Task: estimate the r2SCAN meta-GGA result for Bi3S4 (#166).
Answer: volume 27.1 Å³ per atom

Task: estimate the r2SCAN meta-GGA result for Y2Ti2O7 (#4).
Answer: calculated band gap 3.54 eV

Measurements on GaSe (P63/mmc) find a volume of 24.24 Å³/atom (diffraction).
Task: estimate the HSE06+D3 result for GaSe (Pnnm).
Answer: volume 21.7 Å³ per atom

Q: What does r2SCAN meta-GGA give for ScHfInN (#187)?
A: The shear modulus is 92 GPa and the Young's modulus is 223 GPa.

Q: What does r2SCAN meta-GGA give for Ba2HfNbO6 (#225) (remark: the magnetic order is undecided)?
A: The net magnetic moment is 0.00 μB per atom.

Task: estimate the r2SCAN meta-GGA result for the (100) facet of Ta5Nb4Ni28 (#11).
Answer: surface energy 2.53 J/m²

Task: estimate the r2SCAN meta-GGA result for Rh8ZnGeSi2 (Pm).
Answer: formation energy -0.54 eV per atom

Q: What does r2SCAN meta-GGA give for AgNiCoO4 (#4)?
A: The calculated band gap is 0.56 eV.

Q: What does r2SCAN meta-GGA give for NaGeB3 (#205)?
A: The density is 3.48 g/cm³, the energy above competing phases is 72 meV/atom and the cohesive energy is 4.77 eV/atom.

Q: What does r2SCAN meta-GGA give for Y4Ga2O9 (P21/c)?
A: The share of the positive part of the expansion at 300 K that modes with a negative Grüneisen parameter cancel, by r2SCAN is 1 % and the mean linear thermal expansion at 300 K in the full quasi-harmonic approximation by r2SCAN is 6.4 10⁻⁶/K.

Task: estimate the r2SCAN+rVV10 result for Sn2SbAs3 (#164).
Answer: volume 23.7 Å³ per atom

Task: estimate the HSE06 hybrid DFT result for Li3Ti4Pd2Pt2In3Sn (#8).
Answer: calculated band gap 0.95 eV

Task: estimate the r2SCAN meta-GGA result for Si15C16P (I-43m).
Answer: net magnetic moment 0.00 μB per atom

Task: estimate the r2SCAN meta-GGA result for MgAl2TiN4 (#31).
Answer: density 3.33 g/cm³, energy above competing phases 75 meV/atom and cohesive energy 5.61 eV/atom

Q: What does r2SCAN+rVV10 give for the (20-1) facet of AgTe7 (#5)?
A: The ionization potential is 4.54 eV.

Q: What does HSE06 hybrid DFT give for HgNb2O6 (#60)?
A: The calculated band gap is 4.31 eV.